Computed values

Compound  Symmetry  Functional  Heat of formation [eV atom⁻¹]  experimental value
rhombohedral Al4C3  R-3m  r²SCAN  -0.27  formation enthalpy = -207.3 kJ/mol (298 K, solution calorimetry in hydrochloric acid)